{"compound": "h-BN", "system": "-1.5% biaxial strain parallel to (0001)", "method": "r2SCAN meta-GGA", "remark": "doubtful", "direction-averaged hole mass m_h (harmonic mean) [mₑ]": 0.960}
{"compound": "SnSiO4", "space_group": "I4_1/amd", "method": "DFT (PBEsol)", "direction-averaged hole mass m_h (harmonic mean) [mₑ]": 2.417}
{"compound": "PdFe", "space_group": "R-3m", "method": "DFT (PBEsol)", "mean density of states in a window of roughly ±0.2 eV centred on E_F [states/eV per atom]": 0.842, "average electron speed at the Fermi level [10⁵ m/s]": 3.906, "near-E_F spin polarization [%]": -66.42, "highest spin magnetic moment among all atomic sites [μ_B]": 2.837, "lab value": "PdFe (CuAuI type, P4/mmm): ordered moment = 2.85 μB (for Fe)"}
{"compound": "MgPd3", "space_group": "Cmmm", "system": "-1.2% [001] uniaxial strain", "method": "MACE-MPA-0 (machine-learned potential)", "mean atomic volume [Å3/atom]": 15.7}
{"compound": "ScB5N6", "space_group": "P-6m2", "method": "PBE+D3(BJ)", "mean atomic volume [Å3/atom]": 10.2}
{"compound": "KNaCr2Se4", "space_group": "C2/m", "system": "AFM, alternating (100) planes", "method": "DFT (PBEsol)", "highest spin magnetic moment among all atomic sites [μ_B]": 2.798, "total energy with respect to the ferromagnetically initialized calculation [meV per Cr atom]": 0.01}
{"compound": "MnP-type NiSi", "space_group": "Pnma", "system": "+2% biaxial strain in the (001) plane", "method": "PET-OMAD-S (machine-learned potential)", "energy difference ΔE with respect to the unstrained lattice [meV/atom]": 7.710, "⟨σ_∥⟩ (tension positive) [GPa]": 5.050}
{"compound": "TiTaMo4", "space_group": "P2/m", "system": "-1.5% biaxial strain parallel to (001)", "method": "revPBE", "mean density of states in a window of roughly ±0.2 eV centred on E_F [states/eV per atom]": 0.811}
{"compound": "CsRbCl2", "space_group": "P4/mmm", "method": "DFT (PBE)", "effective mass of electrons [mₑ]": 0.37}
{"compound": "K6TiVO7", "space_group": "Pc", "method": "PBE+U", "mean atomic volume [Å3/atom]": 19.7}
{"compound": "Cu2ScGaO4", "space_group": "Imm2", "method": "SCAN", "remark": "doubtful: it includes the strain energy of another functional's geometry", "formation energy from the elements [eV per atom]": -2.06}
{"compound": "HfZr2NbO8", "space_group": "P2/m", "method": "RPBE", "remark": "doubtful", "mean density of states in a window of roughly ±0.4 eV centred on E_F [states/eV per atom]": 0.332}
{"compound": "Li6S2HBr", "space_group": "C2", "method": "PET-OMat-S+D3(BJ) (machine-learned potential)", "mean atomic volume [Å3/atom]": 16.3}
{"compound": "hexagonal close-packed Lu", "system": "under uniaxial strain of -2.25% in the [0001] direction, other dimensions fixed", "method": "PET-OMAD-S (machine-learned potential)", "remark": "without LO-TO splitting", "top zone-centre optical mode [1/cm]": 122}
{"compound": "Mo2S3Te", "space_group": "Imm2", "system": "-0.8% [100] uniaxial strain", "method": "DFT-LDA", "remark": "doubtful: the gap is so narrow that the bands may be inverted", "effective mass of electrons [mₑ]": 0.64}
{"compound": "TiTa2CN2", "space_group": "P-3m1", "method": "PET-OMat-S (machine-learned potential)", "formation energy from the elements [eV per atom]": -1.13}
{"compound": "Mo2S3Se", "space_group": "P3m1", "method": "rVV10", "formation energy from the elements [eV per atom]": -0.86}
{"compound": "Hf2ZrTiN4", "space_group": "P2/m", "system": "-1.5% biaxial strain parallel to (001)", "method": "DFT (PBEsol)", "longest Ti–X distance (X = first-shell neighbor) [angstrom]": 2.191, "(001) out-of-plane strain [%]": 1.290}
{"compound": "InGa2P3", "space_group": "R3", "method": "mBJ", "effective mass of electrons [mₑ]": 0.20}
{"compound": "NbSn2", "space_group": "Fddd", "method": "DFT-LDA", "mean density of states in a window of roughly ±0.4 eV centred on E_F [states/eV per atom]": 0.528}
{"compound": "cubic PbZrO3", "method": "mBJ", "effective mass of electrons [mₑ]": 0.35}
{"compound": "WMoPt3Al7", "space_group": "P312", "method": "r2SCAN meta-GGA", "mean density of states in a window of roughly ±0.4 eV centred on E_F [states/eV per atom]": 0.395}
{"compound": "RbBiO2", "space_group": "R-3m", "method": "BLYP", "direction-averaged hole mass m_h (harmonic mean) [mₑ]": 1.849}
{"compound": "ZrTiNb4N6", "space_group": "C2", "system": "at 6 GPa", "method": "DFT (PBEsol)", "mean density of states in a window of roughly ±0.4 eV centred on E_F [states/eV per atom]": 0.395}
{"compound": "InI", "system": "freestanding sheet, uniaxially strained in-plane by +1%, normal to a shortest lattice vector, remaining dimensions unchanged", "method": "PET-OMAD-S (machine-learned potential)", "frequency of the lowest Γ-point optical mode (negative values denote imaginary frequencies) [1/cm]": 24.79}
{"compound": "wurtzite AlSb", "space_group": "P63mc", "system": "-4.5% biaxial strain in the (0001) plane", "method": "DFT (PBEsol)", "remark": "doubtful", "mean high-frequency relative permittivity": 11.63, "directionally averaged long-wavelength refractive index": 3.411, "lab value": "unstrained AlSb (F-43m): electronic permittivity = 10.24; unstrained AlSb (zincblende, F-43m): refractive index = 3.4 (at 785 nm)"}
{"compound": "CoNi2Cu2", "space_group": "R3m", "system": "-0.5% biaxial strain parallel to (0001)", "method": "SevenNet-l3i5 (machine-learned potential)", "energy difference ΔE with respect to the unstrained lattice [meV/atom]": 0.666, "⟨σ_∥⟩ (tension positive) [GPa]": -1.909}
{"compound": "Nb2C", "space_group": "P-3m1", "system": "applied [11-20]–[0001] shear of +2.25%", "method": "PET-OMAD-S (machine-learned potential)", "energy difference ΔE with respect to the unstrained lattice [meV/atom]": 0.765, "shear stress τ [GPa]": 0.750}
{"compound": "KAsF6", "space_group": "R-3", "method": "CHGNet 0.3.0 (machine-learned potential)", "remark": "doubtful", "mean atomic volume [Å3/atom]": 15.7, "lab value": "volume = 14.17 Å³/atom (291 K, diffraction)"}
{"compound": "BaAg2S2", "space_group": "P-3m1", "method": "DFT (PBEsol)", "G_VRH [GPa]": 18.39, "E_VRH [GPa]": 50.23, "second-order elastic constant C11 [GPa]": 100.4, "second-order elastic constant C12 [GPa]": 41.57, "second-order elastic constant C13 [GPa]": 42.97}
{"compound": "ReTe2", "system": "freestanding sheet", "method": "DFT (PBEsol)", "average nearest-neighbour interatomic distance [angstrom]": 2.670, "thickness t measured between outermost atomic centres [angstrom]": 3.283, "unit-cell parameter a [angstrom]": 3.647, "⟨d_NN⟩ (Re site, 6-fold coordination) [angstrom]": 2.670}
{"compound": "Al4GeO8", "space_group": "C2/m", "method": "DFT (PBE)", "direction-averaged hole mass m_h (harmonic mean) [mₑ]": 5.259}